Calculated properties

crystal & space group & case & method & result & experiment \\
\hline
face-centered cubic Rh & - & - & PBEsol & density of states within about 0.4 eV of the Fermi level 1.342 states/eV per atom; Drude plasma energy (mean over directions) 10.22 eV; resistivity times mean free path, ρλ (mean over directions) 3.222 10⁻¹⁶ Ω m² & plasma energy 4.16 eV (from infrared Drude fit, optical); Rh (Fm-3m): product of resistivity and mean free path 4.5 10⁻¹⁶ Ω m² (film, by Fuchs' model, Fuchs-Sondheimer fit of resistivity against thickness) \\
Cd$_2$Hg$_2$Zn$_2$Se$_3$S$_3$ & Pm & superlattice, 1/1 stacking & PBEsol & density 6.096 g/cm³; mean distance to the nearest neighbour 2.471 Å; lattice constant a 7.108 Å; lattice constant b 4.107 Å; lattice constant c 10.17 Å; β of the conventional cell 90.01 ° & - \\
NbWRe & Cmme & superlattice, 2/2 stacking & PBEsol & formation energy -0.06 eV/atom & - \\
omeiite (OsAs$_2$) & Pnnm & - & PET-OMat-S (machine-learned potential) & formation energy -0.21 eV/atom & - \\
BaLaSi$_4$ & P6/mmm & - & PBEsol & formation energy -0.54 eV/atom & - \\
Cs2Ta2Se3S3 & P3m1 & 1 + 1 superlattice & PET-OMat-S (machine-learned potential) & formation energy -1.09 eV/atom & - \\
CoIrAl2 & P4/mmm & - & PET-OMat-S (machine-learned potential) & formation energy -0.76 eV/atom & - \\
ordered ZnSe$_{0.5}$Te$_{0.5}$ & P3m1 & - & HSE03 & calculated band gap 1.23 eV & ZnSe0.5Te0.5 (alloy, F-43m): band gap 2.12 eV \\
ZrTiWN$_3$ & P3m1 & - & PBEsol & formation energy -1.28 eV/atom & - \\
Cu2AlInO4 & P3m1 & 1 + 1 superlattice & MACE-MPA-0 (machine-learned potential) & shear modulus (Hill average) 13.07 GPa; Young's modulus (Hill average) 37.73 GPa; elastic constant C11 153.9 GPa; elastic constant C12 98.74 GPa; elastic constant C13 85.96 GPa; elastic constant C33 155.3 GPa & - \\
ordered AlSb$_{0.5}$As$_{0.5}$ & P$\bar{4}$m2 & superlattice, 4/4 stacking & PET-OMAD-S+D3(BJ) (machine-learned potential) & formation energy -0.17 eV/atom & - \\
MoTeSe & R3m & - & PET-MAD-S 1.6+D3(BJ) (machine-learned potential) & shear modulus (Hill average) 32.95 GPa; Young's modulus (Hill average) 79.34 GPa; elastic constant C11 151.2 GPa; elastic constant C12 27.55 GPa; elastic constant C13 12.63 GPa; elastic constant C33 51.26 GPa & - \\